formula & space group & system & method & remark & result & experiment \\
\hline
WHfO5 & Pmc2_1 & - & PBEsol & doubtful & hole conductivity effective mass (directional harmonic mean) 5.331 m₀ & - \\
Ta2Ti3 & P3m1 & - & EAM (force field) & - & V/N 17.8 A^3/atom & - \\
AlBN2 & P3m1 & - & LDA & - & computed Eg 4.14 eV & - \\
SnInSr & Pnma & - & MACE-MPA-0 (machine-learned potential) & - & softest optical mode frequency at q = 0 (negative if unstable) 40.65 cm-1 & - \\
zirconium disulphide & Pca2_1 & - & PBEsol & - & theoretical density 4.422 g cm⁻³; mean NN distance 2.515 Å; lattice constant a 6.377 Å; unit-cell edge length b 6.014 Å; lattice parameter c 6.084 Å; average first-shell bond length around the S site 2.605 Å & ZrS2 (P-3m1): density = 3.82 g/cm³ (pycnometry) \\
Ga3AlP4 & Cm & -1% biaxial strain in the (010) plane & MS2 & doubtful: the k-points may have missed a band edge, or a crossing of bands & average electron effective mass 0.38 m₀ & - \\
Ni2PtCo & Cmmm & - & RPBE & - & net magnetization 0.85 μ_B/atom & - \\
GaYInScN4 & P2/m & under uniaxial strain of -1.6% in the [100] direction & GLLB-SC & - & average electron effective mass 0.12 m₀ & - \\
bcc Fe & Im-3m & - & PBEsol & - & elastic stiffness constant C12 174.8 GPa; elastic stiffness constant C44 124.6 GPa; maximum local spin moment 2.102 Bohr magnetons; Hill-averaged Poisson ratio 0.303; aggregate compressional wave velocity VP 6.511 km s⁻¹; polycrystalline shear wave velocity 3.463 km s⁻¹ & C12 = 146 GPa (single crystal, derived from measured Young's and shear moduli), C44 = 117 GPa (298 K, ambient conditions), ordered moment = 2.2 μB (for Fe, neutron scattering), Poisson's ratio = 0.28 (α, 293 K), longitudinal speed of sound = 5.96 km/s (bulk (plate) velocity), transverse speed of sound = 3.23 km/s (293 K, isotropic solid) \\
MnCu4Zn & P63mc & - & PBE & - & lattice constant a 4.849 Å; lattice parameter c 7.806 Å & - \\
C14 Laves phase Fe2Ti & - & -2.4% (0001) biaxial strain, out-of-plane dimension fixed & r2SCAN & doubtful & net magnetization 0.93 μ_B/atom & - \\
ReHfS2Se2 & P3m1 & - & rev-vdW-DF2 & - & V/N 21.1 A^3/atom & - \\
Zn2CdMgO4 & Cm & under uniaxial strain of -1.5% in the [010] direction & PBEsol & - & lattice constant a 12.20 Å; unit-cell edge length b 3.276 Å; lattice parameter c 5.823 Å; theoretical density 5.366 g cm⁻³; mean NN distance 1.991 Å; shortest Zn–neighbor distance in the first coordination shell 1.950 Å & - \\
MoHfS4 & - & free-standing 2D crystal & PBE & - & workfunction 6.15 eV & - \\
GeSi3O8 & P3 & at 1.5 GPa & PBEsol & - & V/N 15.6 A^3/atom & - \\
In5NP2As2 & R3m & - & PET-MAD-S 1.6 (machine-learned potential) & - & V/N 24.5 A^3/atom & - \\
Fe2YSi2 & I4/mmm & - & PBEsol & - & DOS near EF (about ±0.2 eV) 0.887 states/eV per atom; Drude plasma energy ħω_p averaged over directions 3.914 eV; unscreened plasma energy in the basal plane 3.395 eV; intraband plasma energy for polarisation parallel to the c axis 4.786 eV; direction-averaged ρλ 10.88 10⁻¹⁶ Ω m²; ab-plane ρ × λ 13.17 10⁻¹⁶ Ω m² & - \\
TiAl2SrO6 & P4/mmm & using the SrAl2HfO6 cell parameters & PBEsol & - & computed Eg 0.38 eV & - \\
Mg4ScCrO7 & P63/mmc & - & PBE+U & - & V/N 12.0 A^3/atom & - \\
In3PSb2 & Imm2 & +0.75% uniaxial strain along [100] & revPBE & - & strain energy 0.216 meV per atom; tension-positive uniaxial stress 0.436 GPa & - \\
Pb2Ni & Pnnm & - & revPBE & - & DOS near EF (about ±0.2 eV) 0.642 states/eV per atom & - \\
BaCaF4 & P4/mmm & +3% biaxial strain in the (001) plane, other dimensions held & PBE & doubtful & hole conductivity effective mass (directional harmonic mean) 2.745 m₀ & - \\
AlGaIn2Se6 & Cm & - & PBE & - & V/N 25.3 A^3/atom & - \\
Mg4Cl5F3 & P-43m & - & PBEsol & - & formation energy from the elements -2.11 eV atom⁻¹ & - \\